DFT results

* Si5C3 (Cm), (010) slab, 6.4 Å slab: vdW-DF-C09 E_vac − E_CBM 4.72 eV
* Au2InSnBi2 (R3m), (11-20) slab, 7.1 Å slab: DFT (PBE) work function Φ 4.09 eV
* GaS, As_{S} in a sheet, doped with 25% arsenic, biaxially strained in-plane by +1.2%: HSE03 (remark: doubtful) cell spin magnetic moment 0.500 μB, highest spin magnetic moment among all atomic sites 0.092 μB
* CaO, (001) film, approximately 14 Å thick, with Mg on the outermost Ca sites: DFT (PBE) ionisation energy 5.43 eV
* NaInSi2O6 (C2/c): DFT (r2SCAN) (remark: doubtful: it includes the strain energy of another functional's geometry) enthalpy of formation -2.66 eV atom⁻¹
* TaSiC2 (P3m1), neutral V_{C} (site 6 of 6), 36-atom host supercell, chemical potentials taken from the elemental phases: DFT (PBE) defect formation enthalpy ΔH_f 1.12 eV
* NbTiO4 (I-4m2): optB86b-vdW+U total magnetic moment per atom 0.13 μB per atom
* Ca2Pt3O8 (R-3m), neutral V_{O} (4-fold site), supercell size: 26 atoms: DFT (LDA) (remark: doubtful: the result may have an error that comes from the set-up or the analysis) average displacement of first-nearest-neighbor atoms away from the defect site -0.115 angstrom
* Fe3Ni2Au3 (P2/m): LDA (VWN) total magnetic moment per atom 1.12 μB per atom
* ordered Mg0.75Zn0.25F2 (Immm), neutral V_{F} (site 2 of 3), supercell size: 36 atoms: DFT (PBEsol) average displacement of first-nearest-neighbor atoms away from the defect site -0.065 angstrom, greatest distance moved by any host atom 0.451 angstrom
* ordered Cd0.75Hg0.25S0.75Se0.25 (P3m1), neutral V_{Hg}, supercell size: 32 atoms: DFT (LDA) computed maximum bandgap in the neighbourhood of the Fermi energy 0.515 eV, computed E_gap (HOMO-LUMO) 0.000 eV
* MnFeNi (P3m1): DFT (r2SCAN) enthalpy of formation 0.45 eV atom⁻¹
* CoWP (Pnma), (001) slab, 10.1 Å slab: r2SCAN+rVV10 (remark: doubtful: it includes the strain energy of another functional's geometry) surface formation energy 2.91 J/m^2
* CsCl-type LiPb, (110) slab, 7.4 Å slab: DFT (PBEsol) mean nearest-neighbour (NN) spacing 3.037 angstrom, film thickness (nucleus to nucleus) 5.019 angstrom, smallest interatomic separation 3.037 angstrom
* Rh (Fm-3m), (110) surface, 4.0 Å film: DFT (PBE) work function Φ 4.38 eV [experiment: work function 4.8 eV ((110) face)]
* Li2GaPTe (P4/mmm), (110) slab, 7.6 Å slab: DFT (PBEsol) surface formation energy 0.43 J/m^2